How well do first-principles methods describe orthorhombic SrSnO3 (Pnma)?

Volume. Calculations give 13.74 Å³/atom with DFT (PBE), 13.26 Å³/atom with DFT (r2SCAN), 13.72 Å³/atom with MACE-MPA-0 (machine-learned potential), 13.51 Å³/atom with PET-OMat-S+D3(BJ) (machine-learned potential), 13.22 Å³/atom with DFT (PBEsol), 13.45 Å³/atom with MACE-MPA-0+D3(BJ) (machine-learned potential), 13.78 Å³/atom with PET-OMat-S (machine-learned potential), 13.36 Å³/atom with rigid-ion Morse (force field), 13.17 Å³/atom with r2SCAN+D3(BJ)-ATM, 13.13 Å³/atom with r2SCANh, 13.78 Å³/atom with SevenNet-l3i5 (machine-learned potential), 12.96 Å³/atom with r2SCAN0, 13.19 Å³/atom with hybrid DFT (HSE06) and 13.06 Å³/atom with PBEsol+D3(BJ). In the lab it is 13.13 Å³/atom (diffraction).

Static dielectric constant. Calculations give 15.9 with DFT (r2SCAN). Experiment gives 18 (perovskite, ceramic, 293 K, at 1 MHz).

Band gap. Calculations give 2.02 eV with DFT (PBEsol), 3.96 eV with GW (G0W0 from r2SCAN), 3.85 eV with PBE0, 2.62 eV with DFT (r2SCAN), 2.06 eV with AM05, 4.54 eV with HISS, 1.76 eV with DFT (PBE), 3.54 eV with hybrid DFT (HSE06), 1.71 eV with PBEsol+D3(BJ), 3.04 eV with HSE06@PBE, 1.62 eV with DFT-LDA, 4.39 eV with RS-DDH, 4.16 eV with PBE0@PBE and 5.01 eV with r2SCAN0. Measurements give 3.88 eV (optical gap, 298 K, direct allowed, undoped sample, UV-visible absorption) and 4.16 eV.

Lattice thermal conductivity at 300 K. Calculations give 4.9 W/(m K) with DFT (r2SCAN) and 4.93 W/(m K) with Boltzmann equation in r2SCAN. Experiment gives 4.5 W/(m K) (thermal conductivity, polycrystal, 295 K).

Density. Calculations give 6.43 g/cm³ with r2SCANh, 6.41 g/cm³ with hybrid DFT (HSE06), 6.52 g/cm³ with r2SCAN0, 6.37 g/cm³ with DFT (r2SCAN), 6.43 g/cm³ with r2SCAN+rVV10, 6.357 g/cm³ with DFT (PBEsol) and 6.127 g/cm³ with DFT (PBE). In the lab it is 6.434 g/cm³ (perovskite, from unit-cell volume) and 6.56 g/cm³ (orthorhombic, powder, X-ray density).